DFT-PBE gives trigonal GaInAgCuO4 (space group P3m1) a volume of 13.3 Å³ per atom. DFT-HSE06 gives cubic Si5Ge3 (space group P-43m) (P = 1.5 GPa) a computed band gap of 1.01 eV. MACE-MPA-0 (machine-learned potential) predicts that rhombohedral Cu4ZrLu2Ca (space group R-3m) has an elastic constant C44 of 31.97 GPa. DFT-PBEsol predicts that HfSn5O6 (space group P-6) has a density of 7.577 g/cm³, a mean distance to the nearest neighbour of 2.279 Å, a lattice constant a of 5.546 Å, a lattice constant c of 7.142 Å and a mean distance from the Sn site to its first shell of neighbours of 2.562 Å. r²SCAN+D3(BJ) gives monoclinic TaZr2HfSe8 (space group C2/m) a volume of 24.4 Å³ per atom. DFT-PBE predicts that tetragonal MgZnO2 (space group P4/nmm) (remark: doubtful) has a volume of 14.7 Å³ per atom. PBE0@PBE predicts that AgInW2O8 (space group P2/c) (-2.4% biaxial strain in the (001) plane) has a computed band gap of 4.44 eV. As measured, AgInW2O8 (P2/c) has a band gap of 3.12 eV (nanostructure, UV-vis diffuse reflectance). DFT (LDA) predicts that monoclinic PbSnSiO6 (space group P2) has a volume of 19.1 Å³ per atom. PET-OMAD-S (machine-learned potential) predicts that trigonal Nb2ZrCN2 (space group P3m1) has a lowest optical phonon at the zone centre (negative if imaginary) of 114.1 cm⁻¹. DFT-PBEsol gives RuIrO4 (space group Cmmm) (-0.8% biaxial strain in the (010) plane) a density of states within about 0.2 eV of the Fermi level of 0.459 states/eV per atom, an energy relative to the unstrained cell of 3.193 meV/atom and a mean in-plane stress, positive in tension of -5.927 GPa. SevenNet-l3i5 (machine-learned potential) predicts that TaNbO5 (space group P2/m) (-1.5% uniaxial strain along [010]) has an energy relative to the unstrained cell of 1.095 meV/atom and a uniaxial stress, positive in tension of -1.323 GPa. DFT-PBE predicts that trigonal Zn4GeSiO8 (space group P3m1) has an electron effective mass of 0.28 electron masses. PET-MAD-S 1.6 (machine-learned potential) gives cubic dilanthanum tricarbide (space group I-43d) (biaxially strained by +1.6% in the (001) plane) a volume of 17.4 Å³ per atom. Experiment gives unstrained La2C3 (I-43d) a volume of 17.14 Å³/atom (diffraction). DFT-PBE gives cotunnite-type CaH2 (space group Pnma) (+6.75% shear strain between [001] and [100]) an energy relative to the unstrained cell of 5.959 meV/atom and a shear stress of 2.367 GPa. DFT-r2SCAN gives WVO4 (space group Cmmm) a magnetic moment of 0.37 μB per atom. DFT-PBE predicts that tetragonal AlCu3 (space group P4/mmm) (-3% uniaxial deformation along [001]) has a lowest optical phonon at the zone centre (negative if imaginary) of 147.7 cm⁻¹.